| formula | space group | case | theory | remark | result | experiment |
|---|---|---|---|---|---|---|
| BaMg2Au | Cmcm | - | GGA-PBEsol | - | elastic Debye temperature θD 204.5 K | - |
| monoclinic Sn2Ge5Si | Pm | - | MS2 | - | D(E) averaged from about 0.4 eV below to about 0.4 eV above EF 0.050 states/eV per atom | - |
| orthorhombic Ti5Ru6Sb | Immm | neutral ruthenium vacancy defect (Vac_{Ru}) (next to 6 Ru, 2 Sb and 6 Ti), 24-atom cell, from the pure elements | GGA-PBEsol | - | E_f 1.48 eV | - |
| tetragonal Sn4GeTe5 | I4 | (100)-oriented surface, 9.8 Å film | r²SCAN | - | IP 4.58 eV | - |
| 2H-molybdenum diselenide | - | molybdenum-site germanium (Ge_{Mo}), 1 in 8 | rVV10 | - | ΔE_sub 3.98 eV | - |
| Pb4SnS3Se2 | Imm2 | (100) surface, 8.4 Å film | HISS+SOC | - | calculated Eg (direct) 1.493 eV | - |
| tetragonal NbRuCoAl | P4mm | neutral antisite cobalt on the ruthenium sublattice (Co_{Ru}) (next to 4 Al, 1 Co, 4 Nb and 5 Ru), 48-atom cell, from the pure elements | r²SCAN+rVV10 | not the ground state; doubtful: it includes the strain energy of another functional's geometry | E_f 0.84 eV | - |
| orthorhombic AgSbS | Pnma | (100)-oriented surface, 18.5 Å film | rev-vdW-DF2 | doubtful: it includes the strain energy of another functional's geometry | specific surface energy 0.35 J/m² | - |
| tetragonal Ti2Ir2Au | P4/mbm | neutral antisite gold on the iridium sublattice (Au_{Ir}), 30-atom cell | GGA-PBEsol | - | D(E) averaged from about 0.4 eV below to about 0.4 eV above EF 0.624 states/eV per atom | - |
| monoclinic Ba4SiCl4 | C2/m | - | GGA-PBEsol | - | lowest zone-centre optic mode frequency (negative when imaginary) 42.52 1/cm | - |
| orthorhombic Fe4NiAl3 | Cmmm | - | EAM (force field) | - | isotropic shear modulus μ (Hill approximation) 51.83 GPa; Young's modulus E in the Hill approximation 133.3 GPa; highest Γ-point phonon frequency of the simulation cell 347.9 1/cm; Voigt-Reuss-Hill Poisson ratio ν_VRH 0.286; polycrystalline P-wave velocity 5.455 km/s; shear sound speed (polycrystalline) 2.986 km/s | - |
| Ta2Nb2CN | P3m1 | (11-20) surface, 6.2 Å film | r²SCAN | - | work function Φ 3.44 eV | - |
| cubic perovskite SRO | - | - | GGA-PBEsol | doubtful | bulk elastic modulus 181 GPa | SrRuO3 (Pnma): bulk modulus = 171.5 GPa (polycrystal, speeds of sound) |
| orthorhombic Hf2ZrRhAu2Al3 | Amm2 | (010)-oriented surface, 11.6 Å film | GGA-PBEsol | - | specific surface energy 2.08 J/m² | - |
| ZrNi2Cu | I4/mmm | neutral Zr-on-Ni antisite, 32-atom cell | HISS | - | D(E) averaged from about 0.4 eV below to about 0.4 eV above EF 0.346 states/eV per atom | - |
| Na6AsBi | P-6m2 | (11-20) surface, 7.9 Å film | HSE06 | - | calculated Eg (direct) 0.245 eV | - |
| orthorhombic InCu3O2 | Cmce | (110)-oriented surface, 9.2 Å film | GGA-PBEsol | - | nearest-neighbor distance averaged over all atoms 1.930 Å; slab thickness between the outermost nuclei 7.000 Å; minimum interatomic distance 1.830 Å | - |
| tetragonal Rb2CrH5 | P4/mmm | - | r²SCAN | not the ground state | maximum local spin moment 2.354 μ_B | - |
| titanium trialuminide | - | thin (111)-oriented layer, about 11 Å thick, with Pt for the outermost Al | GGA-PBEsol | - | work function Φ 4.50 eV | - |
| trigonal NbWS3Se | P3m1 | selenium-site phosphorus (P_{Se}) (site 1 of 2), 25% P | HSEsol | - | D(E) averaged from about 0.4 eV below to about 0.4 eV above EF 0.402 states/eV per atom | - |
| orthorhombic Ge5Si3 | Amm2 | neutral germanium vacancy defect (Vac_{Ge}) (site 1 of 4), 48-atom cell | HSE06 | - | calculated energy gap between occupied and unoccupied states 0.000 eV | - |
| monoclinic Ta2CrS5Se | Cm | - | r²SCAN | - | D(E) averaged from about 0.2 eV below to about 0.2 eV above EF 0.357 states/eV per atom; spin polarisation near the Fermi level -100 %; maximum local spin moment 2.256 μ_B | - |
| Nb3Ir | Pm-3n | V substituting for Ir, 1 in 8 | HSE06 | doubtful | ΔE_sub 2.08 eV | - |
| trigonal InBSb2 | P3m1 | - | MACE-MPA-0 (machine-learned potential) | - | single-crystal elastic constant C44 20.74 GPa; Voigt-Reuss-Hill Poisson ratio ν_VRH 0.328; Vickers hardness HV from an empirical formula 2.716 GPa; polycrystalline P-wave velocity 3.475 km/s; shear sound speed (polycrystalline) 1.756 km/s; elastic Debye temperature θD 197.2 K | - |